Computed values

CuInF4 (Cmmm) by BLYP → calculated band gap 0.0 eV
CrCoCu (Imm2), (100) face, 3.7 Å film by DFT-PBEsol (remark: doubtful) → calculated band gap 0.0 eV
gallium phosphide by HSE06@PBE → calculated band gap 2.2 eV [experimental value: band gap 2.3 eV (zincblende, 300 K)]
WMoS2Te2 (Cm), sheet, 3 layers by HSE06@PBE → calculated band gap 1.5 eV
ordered W0.5Mo0.5O3 (Amm2) by HSE06@PBE → calculated band gap 1.8 eV
chalcopyrite ZnSiP2 (I-42d) by HSE06@PBE → calculated band gap 2.1 eV [experimental value: band gap 2.05 eV (chalcopyrite, single crystal, 298 K, approximate value)]
V2RhCoGe2 (Pmn2_1), (100) face, 5.6 Å film by DFT (r2SCAN) → calculated band gap 0.0 eV
4H-gallium selenide, 2D form, 1 layer by GLLB-SC → calculated band gap 3.3 eV [experimental value: GaSe (P63mc): band gap 3.5 eV (film, 1 layer, 77 K, scanning tunnelling spectroscopy)]
InGaZnO4 (R3m), (11-20) surface, 8.2 Å film by HSE06+D3(BJ) → calculated band gap 3.0 eV [experimental value: bulk InGaZnO4 (R-3m): band gap 3.5 eV (single crystal)]
InBi (P63/mmc), (10-10) surface, 10.8 Å film by DFT (LDA) → calculated band gap 0.0 eV
manganese (Fm-3m), (001) face, 7.0 Å film by DFT (LDA) (remark: doubtful) → calculated band gap 0.0 eV [experimental value: bulk Mn (phase not stated): band gap 0 eV (a metal, no gap)]
As2SSeBrCl (Pm) by HSE06@PBE → calculated band gap 1.9 eV
boron subarsenide (B6As) by hybrid DFT (HSE06) → calculated band gap 3.4 eV [experimental value: band gap 3.47 eV (0 K, photoluminescence at 8-294 K)]
Sc2Ge2S5 (P-3m1), 2D form, 2 layers by DFT (r2SCAN) → calculated band gap 1.2 eV
ordered Sn0.5Si0.25Ge0.25 (Imm2) by hybrid DFT (HSE06) (remark: doubtful: the step to a band edge, which was taken from another method's bands, may not hold here) → calculated band gap 0.0 eV
GaAlN2 (P3m1) by HSE06@PBE → calculated band gap 4.2 eV
quartz (silica) (P3_121) by HSE06@PBE → calculated band gap 7.7 eV [experimental value: band gap 9.0 eV (quartz, approximate)]
Pb3BiSb5Te12, 2D form by DFT-PBE → calculated band gap 0.8 eV
Mg4OF6 (P4_2/nmc) by hybrid DFT (HSE06) → calculated band gap 7.3 eV
Mg3H2Cl4, thin (100)-oriented layer, about 7 Å thick (on the ordered crystal's own axes), with F for the outermost Cl by HSE06@PBE → calculated band gap 6.0 eV
FePd2Pt (Fmmm) by DFT (r2SCAN) → calculated band gap 0.0 eV
Mg3SSeTe (P3m1), (11-20) face, 10.6 Å film by DFT-PBEsol → calculated band gap 2.1 eV
Mg2Cd2ZnS3Se2 (P1) by HSE06@PBE → calculated band gap 2.4 eV
beta-indium monoselenide (P6_3/mmc), 2D form, 1 layer by r2SCAN+D3(BJ) → calculated band gap 2.0 eV [experimental value: bulk InSe (P63/mmc): band gap 1.34 eV (12 K, photoluminescence)]
HfSiO4 (Fmmm) by HSE06@PBE → calculated band gap 5.9 eV [experimental value: HfSiO4 (amorphous): band gap 6.0 eV]
Ta2O5 (Cmmm), (010) surface, 13.1 Å film by HSE06@PBE → calculated band gap 2.8 eV [experimental value: bulk Ta2O5 (phase not stated): band gap 3.9 eV]
ordered Cd0.5Hg0.5Te (P-4m2) by PBE+D3 → calculated band gap 0.0 eV
chalcopyrite silver gallium selenide, (110) face, 6.3 Å film by hybrid DFT (HSE06) → calculated band gap 2.2 eV [experimental value: bulk AgGaSe2 (I-42d): band gap 1.8 eV (powder, optical band gap)]
ordered Sn0.25Ge0.25Si0.5O2 (Immm) by DFT-PBE → calculated band gap 1.9 eV
indium nitride, (11-20) face, 5.4 Å film by DFT-PBEsol → calculated band gap 0.4 eV [experimental value: bulk InN (wurtzite, P63mc): band gap 0.69 eV (0 K)]
Sn2PbSi (P2_1/m), (010) face, 8.9 Å film by DFT (LDA) → calculated band gap 0.0 eV
PbNCSCl (P2_1/m) by hybrid DFT (HSE06) → calculated band gap 3.7 eV